Calculated properties

V2IrC (R3m), +0.5% uniaxial strain along [11-20] by r2SCAN -> calculated band gap 0.00 eV
Ti2TaSi6 (C222) by PBEsol -> lowest zone-center optical phonon frequency (negative if imaginary) 117.5 cm⁻¹, total EPC strength λ 0.230, electronic MFP λe (T = 300 K) 15.73 nm
Mg2Zn3Se4Te (Imm2), at 2 GPa by PBEsol -> static dielectric constant κ 9.0
PbTi2SnO6 (Amm2), +2.4% biaxial strain in the (001) plane by r2SCAN -> V/N 13.3 Å^3/atom
ScAt3 (Cmcm) by HSE06+D3(BJ) -> V/N 36.6 Å^3/atom
Zr2N2O (I4/mmm) by DD-r2SCANH -> calculated Eg^dir 3.691 eV
ScGe (Cmcm) by r2SCAN -> lattice parameter along the a axis 4.009 Å, lattice parameter b 10.09 Å, unit-cell parameter c 3.770 Å, mass per unit volume 5.124 g/cm³, nearest-neighbor distance averaged over all atoms 2.687 Å; vs measured: a = 4.007, b = 10.06, c = 3.762 Å (powder, diffraction, on the paper's own axes)
9R-BaRuO3 (R-3m), -3.6% uniaxial strain along [11-20] by r2SCAN -> E_strained − E_unstrained 9.022 meV per atom, uniaxial stress (tension positive) -5.892 GPa